Simulation summary

[MACE-MPA-0+D3(BJ) (machine-learned potential)] niobium arsenide (I4₁md, tetragonal), using the NbP cell parameters: elastic stiffness coefficient c44 = 119.8 GPa, ν (Hill average) = 0.327, longitudinal wave speed c_L in a polycrystal = 7.541 km s⁻¹, transverse acoustic velocity v_T in polycrystalline form = 3.824 km s⁻¹, Θ_D (elastic) = 516.7 K [lab value: unstrained NbAs (Weyl semimetal phase, I41md): Debye temperature 450 K (single crystal, calorimetric, thermal relaxation calorimetry)]
[PBE+D3(BJ)] sulphur (P3₁21, trigonal), P = 1.5 GPa: calculated minimum vertical band gap = 1.797 eV